{"formula": "Zn2Ca4As2Te3", "sg": "P-3m1", "xc": "G0W0@r2SCAN (with r2SCAN's spin-orbit coupling added)", "calculated difference between the direct and fundamental band gaps (G0W0+SOC) [eV]": 0.02}
{"formula": "Ni7Na2O14", "sg": "R-3", "xc": "r2SCAN+U", "K0 [GPa]": 69}
{"formula": "Zn12Mg12Tl2Te13Se13", "sg": "P1", "case": "(0 1 0) surface", "xc": "DFT-r2SCAN", "surface energy [J/m^2]": 0.48}
{"formula": "cubic pyrochlore thulium pyrogermanate", "lab value": "Tm2Ge2O7 (P41212): volume = 12.78 Å³/atom (diffraction)", "xc": "DFT-r2SCAN", "volume [Å³ per atom]": 10.8}
{"formula": "SnAlNaP2", "sg": "P3m1", "xc": "r2SCAN+rVV10", "ρ [g/cc]": 3.12, "atomization energy per atom [eV/atom]": 3.57}
{"formula": "GaAgY2O5", "sg": "P31m", "case": "(0001) surface", "xc": "DFT-r2SCAN", "surface energy [J/m^2]": 1.23}
{"formula": "Al8Li3FrSb4Te8", "sg": "I-4m2", "case": "(0 0 1) surface", "xc": "r2SCAN+rVV10", "electron affinity Eea calculated with a semilocal XC functional [eV]": 0.14, "ionization potential (semilocal DFT) [eV]": 1.75}
{"formula": "SnZn5S6", "sg": "C2/m", "xc": "r2SCAN+rVV10", "volume [Å³ per atom]": 20.5}
{"formula": "Mg4HgS5", "sg": "I-4", "case": "(132) surface", "xc": "DFT-r2SCAN", "surface energy [J/m^2]": 0.59}
{"formula": "BiGdO3", "sg": "R-3", "lab value": "BiGdO3 (fluorite-type cubic, Fm-3m): band gap = 2.25 eV (powder, UV-Vis diffuse reflectance)", "xc": "DFT-HSE06", "calculated lowest direct bandgap [eV]": 3.89}
{"formula": "AlRu7Ti6", "sg": "R-3", "xc": "DFT-r2SCAN", "ρ [g/cc]": 8.50, "decomposition energy (negative if stable) [meV per atom]": -4, "atomization energy per atom [eV/atom]": 6.27, "density of states at the Fermi energy [per eV per atom]": 0.20}
{"formula": "Sc6Ge5Se18", "sg": "P-3m1", "case": "(0001) surface", "xc": "r2SCAN+rVV10", "WF [eV]": 6.40}
{"formula": "Al3V4Hf2C3", "sg": "C2/c", "case": "neutral C vacancy, C-rich", "xc": "DFT-r2SCAN", "defect formation energy [eV]": 2.57}
{"formula": "NbRhPd2", "sg": "I4/mmm", "xc": "DFT-r2SCAN", "volume [Å³ per atom]": 15.0}
{"formula": "SnNi2Nd2", "sg": "Immm", "xc": "DFT-PBEsol", "remark": "4f moments left out", "net magnetic moment μ [Bohr magnetons per atom]": 0.00}
{"formula": "Ti2MoSi(PO4)6", "sg": "R3", "xc": "r2SCAN+U+rVV10", "volume [Å³ per atom]": 12.5}
{"formula": "Bi3NiY2La2S", "sg": "R3m", "xc": "r2SCAN+rVV10", "ρ [g/cc]": 7.75, "decomposition energy (negative if stable) [meV per atom]": 52, "atomization energy per atom [eV/atom]": 4.94, "density of states at the Fermi energy [per eV per atom]": 0.30}
{"formula": "CsIn2SbSe2", "sg": "P-4m2", "case": "elements: metals", "xc": "r2SCAN+rVV10", "formation energy of the most stable exchange antisite pair [eV]": 2.05}
{"formula": "MgLaNTe", "sg": "R3m", "xc": "HSE06+D3", "volume [Å³ per atom]": 23.1}
{"formula": "Mn2Co5Ir9", "sg": "P-6m2", "xc": "DFT-r2SCAN", "net magnetic moment μ [Bohr magnetons per atom]": 0.37}
{"formula": "Hg7TiMg8", "sg": "P4mm", "case": "(1 0 8) surface", "xc": "DFT-r2SCAN", "remark": "on the second side of (108), with the saddle 0.05 eV below the gas", "H2 dissociation barrier starting from the gas-phase molecule at the r2SCAN level [eV]": 0}
{"formula": "Al3Na4HSi3O12", "sg": "P-43n", "xc": "DFT-r2SCAN", "ΔHf [eV/atom]": -2.75}
{"formula": "AlB2-type niobium diboride", "sg": "P6/mmm", "case": "O interstitial", "xc": "DFT-r2SCAN", "E_bind (single O interstitial) [eV]": -1.60, "ΔV_rel(O_i) [Å^3]": 12.6}
{"formula": "thallium chloride (TlCl)", "sg": "Cmcm", "lab value": "TlCl (Pm-3m): band gap = 3.22 eV (indirect)", "xc": "DFT-HSE06", "calculated electronic band gap [eV]": 3.02}